Computed values

[PBEsol] Hf2Ag [I4/mmm]: volume = 20.0 Å³ per atom
[LDA] hcp silver: volume = 16.1 Å³ per atom; vs observed: volume = 17.81 Å³/atom (diffraction)